First-principles data

LaOsH6 (space group #166), at the lattice parameters of ThOsH6 | DFT-LDA | density of states within about 0.2 eV of the Fermi level: 0.595 states/eV per atom | spin polarisation near the Fermi level: -18.64 % | largest spin moment on one atom: 0.506 μB
InGeTe2 (space group #166), -1% uniaxial strain parallel to [1-100] | DFT (PBEsol) | volume: 27.3 Å³/atom
SrPdIn (space group C2/m) | r²SCAN+SOC | volume: 25.8 Å³/atom
TiSeHI (space group #160) | rVV10 | lowest optical phonon at the zone centre (negative if imaginary): 98.39 cm⁻¹
L12 TiCo3, under biaxial strain of +2.4% in the (110) plane, other dimensions fixed | MEAM (force field) | lowest optical phonon at the zone centre (negative if imaginary): 159.6 cm⁻¹
WRu5Al4 (space group #123) | PET-OMat-S (machine-learned potential) | volume: 13.9 Å³/atom
SrCuRuGe2 (space group #119) | MACE-MPA-0 (machine-learned potential) | shear modulus (Hill average): 34.81 GPa | Young's modulus (Hill average): 88.60 GPa | elastic constant C11: 122.1 GPa | elastic constant C12: 30.98 GPa | elastic constant C13: 51.51 GPa | elastic constant C33: 78.10 GPa
KScZr2O6 (space group #44) | HSE06 hybrid DFT | computed smallest direct gap: 5.420 eV | hole mass (harmonic mean over directions): 1.202 m_e
stannite Cu2MnSnS4 (space group I-42m), +1.5% biaxial strain in the (110) plane | r2SCAN meta-GGA | lowest optical phonon at the zone centre (negative if imaginary): 72.34 cm⁻¹
HgZn3Se4 (space group #215) | HSE06 hybrid DFT | volume: 24.6 Å³/atom
AlB3N4 (space group #6), -1% uniaxial strain parallel to [001] | r²SCAN+rVV10 | lattice constant a: 4.459 Å | lattice constant b: 2.625 Å | lattice constant c: 5.156 Å | density: 3.203 g/cm³ | mean distance to the nearest neighbour: 1.538 Å | shortest distance from N to its first shell of neighbours: 1.470 Å
TaIr2In (space group #139) | BLYP | density of states within about 0.2 eV of the Fermi level: 0.433 states/eV per atom | mean Fermi velocity: 3.048 10⁵ m/s
wurtzite CdSe (space group P63mc), at 0.5 GPa | DFT (PBEsol) | volume: 27.9 Å³/atom [experiment: CdSe (P63mc) at ambient pressure: volume 28.05 Å³/atom (diffraction)]
NbMoSSe3 (space group P3m1) | r²SCAN+rVV10 | formation energy: -0.91 eV/atom
La2RhPtGa6 (space group #38) | DFT (PBEsol) | longitudinal speed of sound in a polycrystal: 4.086 km/s | transverse speed of sound in a polycrystal: 1.989 km/s | elastic Debye temperature: 247.3 K
Ti4C2SnP (space group P-6m2) | WC | density of states within about 0.2 eV of the Fermi level: 0.346 states/eV per atom
Ga4AlN2As3 (space group #160) | DFT (PBEsol) | computed band gap: 0.00 eV
LaScPS (space group R3m) | PET-OMAD-S (machine-learned potential) | bulk modulus: 90 GPa
BaBi2O6 (space group #162) | DFT (PBEsol) | static dielectric constant: 12.4
CdGa4Bi4O (space group R3m) | DFT (PBEsol) | density of states within about 0.2 eV of the Fermi level: 0.145 states/eV per atom
K2ScSbTe3S (space group #6), +1.2% uniaxial strain parallel to [001] | HSE06 hybrid DFT | computed smallest direct gap: 1.995 eV
RbAgAlF6 (space group #5) | r2SCAN meta-GGA (remark: doubtful: the average over energy may be far from the value at the Fermi level itself, and can even change the other way) | density of states within about 0.2 eV of the Fermi level: 0.625 states/eV per atom
In4Ga3AlSb8 (space group #115) | GW (G0W0 from HSE06) | computed band gap: 0.76 eV
AgCuAl (space group #187) | DFT (PBEsol) | bulk modulus: 124 GPa
ScInS2 (space group #194) | r2SCAN meta-GGA | electron effective mass: 0.41 m_e
TaGa2 (space group P4/mmm) | DFT (PBEsol) | resistivity times mean free path, ρλ (along c): 7.334 10⁻¹⁶ Ω m²
Na2YBiSe4 (space group P2/m) | DFT (PBEsol) | transverse speed of sound in a polycrystal: 2.119 km/s | elastic Debye temperature: 237.2 K
Pb2CuS3 (space group #71) | r2SCAN meta-GGA | formation energy: -0.46 eV/atom
ScTi2InC (space group #123) | optB88-vdW | volume: 16.4 Å³/atom
Ta2W (space group #12) | DFT (PBEsol) | mean distance from the Ta site to its 14 nearest neighbours: 2.993 Å
GaAl2N3 (space group #164), +1% uniaxial strain parallel to [11-20] | SCAN | computed smallest direct gap: 4.635 eV [experiment: GaAl2N3 (alloy, P63mc): band gap 4.87 eV (film, optical transmittance and reflectance)]
Ga4AlN5 (space group I-4m2) | r2SCAN meta-GGA | formation energy: -0.84 eV/atom